Computed values

monoclinic CsCu$_{2}$RbSSe (Cm), m/n superlattice, m = 2, n = 2 | HSE | volume: 34 Å³/atom
FeB-type SiTi (Pnma) | r²SCAN | volume: 15 Å³/atom
hexagonal Co$_{6}$GeNb$_{4}$Si (P$\bar{6}$m2), m/n superlattice, m = 2, n = 2 | r²SCAN | volume: 13 Å³/atom
monoclinic Gd$_{2}$KRbS$_{2}$Se$_{2}$ (Pm), m/n superlattice, m = 2, n = 2 | GGA-PBEsol | volume: 28 Å³/atom
orthorhombic Pd$_{4}$Si (Cmmm) | r²SCAN | volume: 15 Å³/atom
monoclinic LaLuO$_{8}$V$_{2}$ (P2/c), m/n superlattice, m = 2, n = 2 | PET-MAD-S 1.6 (machine-learned potential) | volume: 14 Å³/atom
orthorhombic BiGeS$_{2}$ScTe$_{2}$ (Pmm2), m/n superlattice, m = 2, n = 2 | PET-MAD-S 1.6 (machine-learned potential) | volume: 29 Å³/atom
TaCoCu2 (Pmmn) | SevenNet-0 (machine-learned potential) (remark: doubtful: it relaxed to a cell whose proportions differ from the given one's by over 8%) | volume: 13 Å³/atom
CdI2-type Se$_{2}$Sn | DFT-LDA | volume: 25 Å³/atom; vs measured: volume 25.74 Å³/atom (diffraction)
Ti2PdIrSiGe (Pm), 1 + 1 superlattice | r²SCAN | volume: 15 Å³/atom
tetragonal Al$_{3}$CoMoRh (P4/mmm), m/n superlattice, m = 1, n = 1 | SevenNet-l3i5 (machine-learned potential) (remark: doubtful: it relaxed to a cell whose proportions differ from the given one's by over 8%) | volume: 14 Å³/atom
monoclinic CaIr$_{2}$O$_{6}$Sr (C2/m), m/n superlattice, m = 2, n = 2 | HSE | volume: 12 Å³/atom
monoclinic As$_{5}$Sb (Cm) | GGA-PBEsol | volume: 22 Å³/atom
orthorhombic AgCu$_{4}$Ni (Amm2) | PET-OMat-S (machine-learned potential) | volume: 13 Å³/atom
ZrCl2Br2 (P2/c) | PET-MAD-S 1.6+D3(BJ) (machine-learned potential) | volume: 30 Å³/atom
hexagonal As$_{2}$CuNa$_{2}$Ni (P$\bar{6}$m2) | HSE | volume: 20 Å³/atom